{"compound": "tetragonal SnSr₄Te₅", "space_group": "I4/mmm, no. 139", "system": "ε_[001] = -0.75%, uniaxial", "method": "SG4", "average volume per atom [Å³/atom]": 35}
{"compound": "tetragonal ZnAgCa₄", "space_group": "P4/mmm, no. 123", "method": "PET-OMat-S (machine-learned potential)", "average volume per atom [Å³/atom]": 31}
{"compound": "orthorhombic SiSnO₄", "space_group": "Cmmm, no. 65", "method": "DFT (PBEsol)", "average volume per atom [Å³/atom]": 10}
{"compound": "rhombohedral TaNbC₂", "space_group": "R3̄m, no. 166", "method": "r2SCAN meta-GGA", "average volume per atom [Å³/atom]": 11}
{"compound": "trigonal yttrium monoaluminate", "space_group": "P3m1, no. 156", "system": "biaxial ε_∥ = -3%, (0001) plane", "method": "GAM", "average volume per atom [Å³/atom]": 13, "experiment": "unstrained YAlO3 (P63/mmc): volume = 12.34 Å³/atom (diffraction)"}
{"compound": "rhombohedral Al₂In₃AsSb₄", "space_group": "R3m, no. 160", "method": "SevenNet-l3i5 (machine-learned potential)", "average volume per atom [Å³/atom]": 33}
{"compound": "monoclinic MoSnS₄", "space_group": "Cm, no. 8", "method": "rVV10", "average volume per atom [Å³/atom]": 21}
{"compound": "WC-type niobium mononitride", "space_group": "P6̄m2, no. 187", "system": "biaxial ε_∥ = -3%, (101̄0) plane", "method": "PET-OMat-S (machine-learned potential)", "average volume per atom [Å³/atom]": 11, "experiment": "unstrained NbN (P-6m2): volume = 10.44 Å³/atom (diffraction)"}
{"compound": "SrHgC2O6", "space_group": "R-3", "method": "MACE-MPA-0 (machine-learned potential)", "average volume per atom [Å³/atom]": 14}
{"compound": "orthorhombic Ga₂NSb", "space_group": "Pmc2₁, no. 26", "method": "PET-OMat-S (machine-learned potential)", "average volume per atom [Å³/atom]": 19}
{"compound": "trigonal SnAuSb", "space_group": "P3m1, no. 156", "method": "SevenNet-l3i5 (machine-learned potential)", "average volume per atom [Å³/atom]": 26}
{"compound": "trigonal RhNaKRbH₆", "space_group": "P3m1, no. 156", "method": "MS1", "average volume per atom [Å³/atom]": 17}
{"compound": "tetragonal Ga₅ZnSc", "space_group": "P4/mmm, no. 123", "method": "r2SCAN meta-GGA", "average volume per atom [Å³/atom]": 18}
{"compound": "Ga2Al3N3P2", "space_group": "R3m", "method": "HSE06 hybrid DFT", "average volume per atom [Å³/atom]": 14}
{"compound": "monoclinic HfTeSe", "space_group": "C2/m, no. 12", "method": "HSE06+D3(BJ)", "average volume per atom [Å³/atom]": 26}
{"compound": "Cs4Cu3AgPo4", "space_group": "I-42m", "method": "r2SCAN+D3(BJ)-ATM", "average volume per atom [Å³/atom]": 35}
{"compound": "rhombohedral Al₄Ti", "space_group": "R3̄m, no. 166", "method": "MACE-MPA-0 (machine-learned potential)", "average volume per atom [Å³/atom]": 16}
{"compound": "triclinic AlGaMgSeS₂Te", "space_group": "P1, no. 1", "method": "rVV10", "average volume per atom [Å³/atom]": 26}
{"compound": "orthorhombic PdPt₄Cr", "space_group": "Pmmm, no. 47", "method": "MACE-MPA-0 (machine-learned potential)", "average volume per atom [Å³/atom]": 15}
{"compound": "orthorhombic Sn₃Ge₂Si", "space_group": "Imm2, no. 44", "method": "r2SCAN meta-GGA", "average volume per atom [Å³/atom]": 28}
{"compound": "tetragonal In₃Ti", "space_group": "I4/mmm, no. 139", "method": "OFR2", "average volume per atom [Å³/atom]": 21}
{"compound": "rhombohedral manganese metal", "space_group": "R3̄m, no. 166", "system": "external pressure of 10 GPa", "method": "MEAM (force field)", "average volume per atom [Å³/atom]": 12, "experiment": "Mn (I-43m) at ambient pressure: volume = 12.20 Å³/atom (diffraction)"}
{"compound": "orthorhombic silicon monotelluride", "space_group": "Cmc2₁, no. 36", "system": "biaxial ε_∥ = -1%, (010) plane", "method": "r2SCAN+D4", "average volume per atom [Å³/atom]": 29}
{"compound": "PtPdTe3S", "space_group": "P3m1", "method": "rev-vdW-DF2", "average volume per atom [Å³/atom]": 24}
{"compound": "trigonal InSrNaF₆", "space_group": "P312, no. 149", "method": "HSE06 hybrid DFT", "average volume per atom [Å³/atom]": 16}
{"compound": "monoclinic Ti₂ZrO₆", "space_group": "Cm, no. 8", "method": "CHGNet 0.3.0 (machine-learned potential)", "average volume per atom [Å³/atom]": 12}
{"compound": "cubic InNb₃", "space_group": "Pm3̄n, no. 223", "method": "PET-OMAD-S (machine-learned potential)", "average volume per atom [Å³/atom]": 18, "experiment": "volume = 18.64 Å³/atom (diffraction)"}
{"compound": "Al2Y", "space_group": "I4/mmm", "method": "revTPSS", "average volume per atom [Å³/atom]": 21}
{"compound": "hexagonal Ga₂CuAgO₄", "space_group": "P6̄m2, no. 187", "method": "HSE06 hybrid DFT", "average volume per atom [Å³/atom]": 12}
{"compound": "orthorhombic CdHgBeSe₃", "space_group": "Imm2, no. 44", "method": "HSE06 hybrid DFT", "average volume per atom [Å³/atom]": 25}
{"compound": "rhombohedral potassium tantalum oxide", "space_group": "R3̄, no. 148", "method": "PET-OMAD-S (machine-learned potential)", "average volume per atom [Å³/atom]": 15, "experiment": "KTaO3 (Pm-3m): volume = 12.69 Å³/atom (298 K, diffraction)"}
{"compound": "cubic Al₂MnV", "space_group": "F4̄3m, no. 216", "method": "HISS", "average volume per atom [Å³/atom]": 12}